Simulation summary

formula; space group; case; functional; remark; result; experimental value
BaScLiSSe2; Cmcm; -; r2SCAN meta-GGA; -; electron effective mass 0.52 m₀; -
Ti2Ru; P-3m1; -; vdW-DF; -; net magnetization 0.29 μB per atom; -
YSc7N8; R-3m; -; DFT (PBEsol); -; DOS within ~0.4 eV of E_F 0.045 states/eV per atom; -
Ti2Cu3; I4/mmm; sheared by +1.5% between the [001] and [100] axes; HSE06 hybrid DFT; doubtful; "strain-induced change in total energy 0.737 meV atom⁻¹; shear component of the stress tensor 1.106 GPa"; -
Sr4ZnCdO6; C2/m; P = 4 GPa; r2SCAN meta-GGA; -; volume 15.1 A^3/atom; -
AgZnBi; C2/m; +2.4% biaxial strain in the (010) plane; HSE06 hybrid DFT; -; "DOS within ~0.2 eV of E_F 0.208 states/eV per atom; strain-induced change in total energy 5.196 meV atom⁻¹; mean biaxial stress (tension positive) 1.507 GPa"; -
In6Se5S; P3m1; -; r²SCAN+D3(BJ); -; "lattice parameter a 3.999 Å; unit cell dimension c 25.14 Å; density ρ 5.322 g/cm³; ⟨d_NN⟩ 2.624 Å"; -
GaB3N2P2; -; two-dimensional (2D) nanosheet, uniaxially strained in-plane by -1%, normal to a shortest lattice vector; HSE06 hybrid DFT; -; transverse in-plane strain ε_trans 0.142 %; -
C8H8N18O8; P-1; (001) in-plane biaxial strain of +2%; r²SCAN+D4; -; volume 10.3 A^3/atom; unstrained C8H8N18O8 (P-1): volume = 10.31 Å³/atom (85 K, diffraction)
1T-TiSe2; P-3m1; ε_[11-20] = +1.5%, uniaxial; HSE06+D3(BJ); -; DOS within ~0.2 eV of E_F 0.070 states/eV per atom; -
I2Br; C2; ε_[100] = +1%, uniaxial; rev-vdW-DF2; -; "m_h* (harmonic average over directions) 0.792 m₀; strain-induced change in total energy 0.042 meV atom⁻¹; uniaxial stress (tension positive) 0.089 GPa"; -
SnZnSSe; P63mc; -; DFT (PBEsol); -; electron effective mass 0.70 m₀; -
Co2NiCu; P21/m; ε_[100] = -1.5%, uniaxial; HSE06 hybrid DFT; doubtful: the cells may be in different spin or electronic states, so their differences needn't come from the stated change; "DOS within ~0.2 eV of E_F 0.247 states/eV per atom; spin polarization around the Fermi energy -19.09 %; max. atomic spin moment m_s 2.091 Bohr magnetons"; -
LiClF6; R-3; -; PET-MAD-S 1.6+D3(BJ) (machine-learned potential); without LO-TO splitting; highest Γ-point phonon frequency 663 cm^-1; -
W2VS5Te; P3m1; -; rVV10; -; "single-crystal elastic constant C13 15.65 GPa; single-crystal elastic constant C33 53.57 GPa; single-crystal elastic constant C44 12.35 GPa; max. atomic spin moment m_s 0.765 Bohr magnetons; ν (Hill average) 0.249"; -
AgNi2IO6; R3; -; DFT (PBEsol); not the ground state; volume 11.4 A^3/atom; -
CePtSi; I41md; P = 4.5 GPa; DFT (PBEsol); -; volume 19.5 A^3/atom; -
Mg4LaIn3; P4/mmm; -; DFT (PBEsol); -; volume 25.7 A^3/atom; -
MnFe5CoGe; Pm; -; r2SCAN meta-GGA; -; net magnetization 2.23 μB per atom; -
SnAl2C; R-3m; same cell size and shape as GaAl2C; HISS; -; "DOS within ~0.2 eV of E_F 0.198 states/eV per atom; mean Fermi speed 11.48 10⁵ m/s"; -
TiNbTe; P4/nmm; -; DFT-LDA; doubtful: it includes the strain energy of another functional's geometry; ΔE_f -0.45 eV/atom; -
TaMnPd6; P-6m2; -; PET-OMat-S (machine-learned potential); -; frequency of the lowest Γ-point optical mode (negative values denote imaginary frequencies) 66.64 cm^-1; -
IrNi2Si6; I4/mmm; -; MACE-MPA-0 (machine-learned potential); -; "single-crystal elastic constant C44 54.01 GPa; ν (Hill average) 0.380; longitudinal sound velocity v_l (polycrystalline) 6.123 km s⁻¹; speed of sound (shear waves, polycrystal) 2.694 km s⁻¹; θ_D^el 374.3 K"; -
Mn4Co2GaSi; P-4m2; (001) in-plane biaxial strain of -1.2%; MS-PBEl; doubtful; net magnetization 0.62 μB per atom; -